Computed values

In$_2$Ge$_2$O$_7$ (space group Fd$\bar{3}$m) by HSEsol -> volume 10.2 Å³ per atom; vs measured: In2Ge2O7 (C2/m): volume 12.54 Å³/atom (diffraction)
SrCaB$_{10}$C$_4$N$_4$H$_6$ (space group Cm) by DFT-r2SCAN -> volume 9.2 Å³ per atom